GGA-PBEsol predicts that rock-salt rubidium bromide (space group #225) (remark: of the electrons alone, at long wavelengths) has a n of 1.61 and a birefringence magnitude of 0.000. In the lab, RbBr (Fm-3m) shows a refractive index of 1.525 (at 10000 nm).

GGA-PBEsol predicts that defect chalcopyrite zinc selenogallate (space group #82) has an a-axis length of 5.508 Å. Experiment gives it a = 5.496, c = 10.99 Å (defect chalcopyrite, 298 K, structure uncertain).

r2SCAN-L predicts that α-caesium antimony chloride (space group #150) has a calculated band gap of 2.5 eV. Experimentally, it has an optical gap of 2.86 eV (single crystal, 295 K, UV-vis absorption edge).

r2SCAN+D3 gives Au2Sc (space group #139) an a-axis length of 3.516 Å and a length of lattice vector c of 8.720 Å. Experimentally, Au2Sc (I4/mmm) has a = 3.508, c = 8.725 Å (MoSi2 type).

r2SCAN+D4 gives zinc dibromide (space group #142) an atomic volume of 29 Å3/atom. In the lab, ZnBr2 (I41/acd) shows a volume of 29.42 Å³/atom (diffraction).

vdW-DF-cx predicts that dicalcium magnesium disilicate (space group #113) has an elastic constant C33 of 154 GPa, an elastic constant C44 of 27.0 GPa and an elastic constant C66 of 58.7 GPa. When it is measured, the C33 is 151 GPa (295 K, piezoelectric resonance), the C44 is 30 GPa (295 K, piezoelectric resonance) and the C66 is 54 GPa (295 K, piezoelectric resonance).

vdW-DF2 gives D0a Ni3Nb an atomic volume of 13 Å3/atom. In experiments on it, the volume is 12.32 Å³/atom (diffraction).

HSE06+D3 gives CdYCsSe3 (space group #63) a calculated band gap of 3.1 eV. Experiment gives it an optical gap of 2.54 eV (for light along the 11.1 Å axis, at an unstated temperature, by optical absorption, on a single crystal).

revPBE+D3 gives Bi4O9B2 (space group #14) (remark: of the electrons alone, at long wavelengths) a n of 2.34 and a birefringence magnitude of 0.0450.

HSE gives BaHgSe2 (space group Pmc21) an atomic volume of 32 Å3/atom. In the lab, it shows a volume of 30.76 Å³/atom (153 K, diffraction).

HSE gives orthorhombic zinc silicon nitride (space group #33) an a-axis length of 5.239 Å, a unit cell dimension b of 6.264 Å and a length of lattice vector c of 5.018 Å. As measured, it has a = 5.246, b = 6.28, c = 5.022 Å (powder XRD, on the paper's own axes).

PBE+D3 gives In5CoCe (space group #123) a net spin moment of 0.1 μ_B/atom.

HSEsol gives potassium monoferrite (space group #61) an a-axis length of 5.550 Å, a unit cell dimension b of 11.134 Å and a length of lattice vector c of 15.743 Å. Measurements on KFeO2 (Pbca) find a = 5.577, b = 11.227, c = 15.89 Å (diffraction, on the paper's own axes).

revPBE+D3 gives TiOCl (space group Pmmn) a net spin moment of 0.0 μ_B/atom.

PBE+U gives NaMnF3 (space group Pnma) a spin moment at the Mn site of 4.26 μ_B.

vdW-DF3-opt2 gives uranium disilicide (space group #141) (remark: in its own antiferromagnetic order) a net spin moment of 0.0 μ_B/atom.

HSE gives La2O2Te (space group I4/mmm) an a-axis length of 4.118 Å and a length of lattice vector c of 13.147 Å. In experiments on it, a = 4.119, c = 13.085 Å (powder X-ray diffraction).

optB88-vdW predicts that magnesium dibromide (space group #164) has an a-axis length of 3.856 Å and a length of lattice vector c of 6.257 Å. Experimentally, it has a = 3.82 Å (CdI2 type).

optB88-vdW predicts that CuFeSe2 (space group P-42m) has a formation energy from the elements of -0.3 eV atom⁻¹.

HSE gives CsGeB3O7 (space group #33) an atomic volume of 14 Å3/atom. In experiments on it, the volume is 13.69 Å³/atom (293 K, diffraction).

PBE0 predicts that PbO-type ferrous selenide has a spin moment at the Fe site of 3.35 μ_B.

HSE06+D3 gives Ga2Y (space group #191) a formation energy from the elements of -0.8 eV atom⁻¹. Experiment gives it a formation enthalpy of -204.3 kJ/mol (powder, high-temperature direct synthesis calorimetry).

r2SCAN+D4 gives MnKCs2F6 (space group #225) (remark: in the listed cell's axes, as a mean over any domains of the calculated I4/mmm structure) an elastic constant C11 of 75.5 GPa, an elastic constant C12 of 22.7 GPa, an elastic constant C13 of 22.7 GPa, an elastic constant C33 of 75.5 GPa, an elastic constant C44 of 15.5 GPa and an elastic constant C66 of 15.5 GPa.

vdW-DF3-opt2 predicts that wolframite indium orthotantalate (space group #13) has an elastic constant C33 of 290 GPa, an elastic constant C44 of 74.6 GPa and an elastic constant C66 of 71.5 GPa.

r2SCAN+D3 gives wurtzite-derived Zn2PN3 an atomic volume of 10 Å3/atom.

revPBE gives karrooite (magnesium dititanate) (space group #63) an elastic constant C33 of 227 GPa, an elastic constant C44 of 68.3 GPa and an elastic constant C66 of 50.8 GPa.

r2SCAN-L gives rock-salt sodium fluoride an atomic volume of 12 Å3/atom. Measurements on it find a volume of 12.49 Å³/atom (341 K, diffraction).

MS2 gives Ir3La (space group #166) an atomic volume of 18 Å3/atom.

OFR2 predicts that Mn5Si3-type pentatitanium trisilicide has a net spin moment of 0.0 μ_B/atom.

SCAN gives ZrGeTe4 (space group #36) a formation energy from the elements of -0.6 eV atom⁻¹.

vdW-DF2 predicts that O'3-sodium nickelate has a calculated band gap of 0.1 eV.

r²SCAN predicts that beta-ferrous sulphate has a spin moment at the Fe site of 3.38 μ_B. As measured, FeSO4 (orthorhombic, Cmcm) has an ordered moment of 4.1 μB (for Fe, 4.2 K).